In3B2As5 (Imm2)
functional: DFT-HSE06
calculated direct gap E_g,dir: 0.574 eV

SrSn2Te3 (strontium tin telluride) (P-3m1, #164)
functional: DFT-PBEsol
volume: 33.0 Å³ per atom

Al4SiO8 (C2/m, #12)
functional: DFT-r2SCAN
enthalpy of formation: -3.24 eV/atom

Lu2SnTe (I-42d)
functional: DFT-r2SCAN
m_h* (harmonic average over directions): 0.541 m0

Ca3Al3Si2TaO14 (P321, #150)
functional: r2SCAN-L
enthalpy of formation: -3.20 eV/atom

IrPd4Zn5 (P4/mmm)
functional: DFT-r2SCAN
N(E) within ~0.2 eV of E_F: 0.260 states/eV per atom

ordered BaS0.25Se0.75 (R-3m, #166)
functional: DFT-r2SCAN
Debye temperature Θ_D from the average sound velocity: 223.6 K

AgRuNi2C (silver ruthenium nickel carbide) (P4/mmm, #123)
functional: DFT-r2SCAN
incompressibility: 222 GPa

ordered HfSe1.75Te0.25 (P3m1, #156), -4.5% biaxial strain in the (0001) plane, other dimensions held
functional: vdW-DF-cx
N(E) within ~0.4 eV of E_F: 0.202 states/eV per atom

cinnabar (HgS) (P3221, #154), +1.5% shear strain between [1-100] and [11-20]
functional: GW (G₀W₀@r2SCAN)
calculated direct gap E_g,dir: 2.813 eV
experimental value: unstrained HgS (red HgS, P3121): band gap = 2.1 eV

Ti3Si5Ge (C2, #5), -1.5% uniaxial strain along [100]
functional: DFT-HSE06
volume: 14.0 Å³ per atom

SnTiCl6 (tin titanium chloride) (Fm-3m, #225)
functional: rSCAN
enthalpy of formation: -1.45 eV/atom

ordered Sn0.5Si0.5O2 (Cc, #9), +1.5% shear strain between [001] and [010]
functional: DFT-PBEsol
calculated energy gap: 2.99 eV

Sn3Pb3Se2Te4 (C2/m, #12)
functional: DFT-PBEsol
lattice parameter a: 19.31 Å
unit-cell edge length b: 4.420 Å
unit-cell parameter c: 8.852 Å
calculated density: 7.444 g cm⁻³
mean nearest-neighbour distance: 3.064 Å
angle β between the conventional lattice vectors a and c: 103.6 °

La2YIn3S6 (lanthanum yttrium indium sulfide) (C2/m, #12)
functional: PET-OMat-S (machine-learned potential)
volume: 28.1 Å³ per atom

NbTiSe2Te2 (P3m1, #156)
functional: r2SCAN+rVV10
volume: 24.6 Å³ per atom

intermetallic Cu3Pt2Ni (P3m1, #156)
functional: DFT-r2SCAN
enthalpy of formation: -0.04 eV/atom

intermetallic La2Pt (Pnma, #62)
functional: PET-MAD-S 1.6 (machine-learned potential)
Hill shear modulus: 15.57 GPa
Young's modulus (Voigt–Reuss–Hill average): 42.57 GPa
VRH Poisson's ratio: 0.367
isotropic aggregate V_P: 2.831 km s⁻¹
S-wave velocity of the polycrystalline material: 1.297 km s⁻¹
Debye temperature Θ_D from the average sound velocity: 142.8 K

Rh4Ta4As3P (Pm, #6)
functional: DFT-r2SCAN
N(E) within ~0.4 eV of E_F: 0.523 states/eV per atom

intermetallic BaZn2 (Imma, #74)
functional: DFT-r2SCAN
calculated density: 5.766 g cm⁻³
mean nearest-neighbour distance: 2.894 Å
lattice parameter a: 5.060 Å
unit-cell edge length b: 8.113 Å
unit-cell parameter c: 7.523 Å
average of the 10 shortest interatomic distances from the Zn site: 3.216 Å

intermetallic VIr3 (I4/mmm, #139)
functional: DFT-PBEsol
Debye temperature Θ_D from the average sound velocity: 462.6 K

β-CuCNS (R3m), +0.8% uniaxial strain along [11-20]
functional: DFT-HSE06
volume: 18.1 Å³ per atom
experimental value: unstrained CuCNS (Pbca): volume = 16.53 Å³/atom (diffraction)

NbW2Mo8 (C2/m), -2.4% biaxial strain in the (010) plane
functional: DFT-HSE06
volume: 15.2 Å³ per atom

Al2In2P3Sb (Cm, #8)
functional: DFT-r2SCAN
incompressibility: 69 GPa

intermetallic MnNi2Li (Fm-3m, #225)
functional: MS-B86bl
remark: doubtful
N(E) within ~0.2 eV of E_F: 0.474 states/eV per atom

Ru2CoNi4 (Imm2)
functional: DFT-HSE06
remark: doubtful: it includes the strain energy of another functional's geometry
enthalpy of formation: 0.11 eV/atom

CoPTe (P213, #198)
functional: WC
calculated energy gap: 0.41 eV

cubic VSrO3
functional: DFT-r2SCAN
N(E) within ~0.2 eV of E_F: 0.292 states/eV per atom
spin polarisation near the Fermi level: 92.32 %
maximum local spin moment: 0.882 μB

intermetallic Fe6Mn3PdNi2 (P4/mmm, #123)
functional: DFT-PBEsol
remark: doubtful
S-wave velocity of the polycrystalline material: 3.615 km s⁻¹
Debye temperature Θ_D from the average sound velocity: 537.9 K

Cu2In2SnSb (copper indium tin antimonide) (R3m, #160)
functional: DFT-PBEsol
enthalpy of formation: 0.00 eV/atom

Pd3In4 (R-3m)
functional: DFT-r2SCAN
calculated density: 8.729 g cm⁻³
mean nearest-neighbour distance: 2.730 Å
lattice parameter a: 4.177 Å
unit-cell parameter c: 29.40 Å
average distance from the In site to its first coordination shell: 2.833 Å

intermetallic Au3Ag4Cu2In3 (P3m1, #156)
functional: DFT-HSE06
enthalpy of formation: 0.02 eV/atom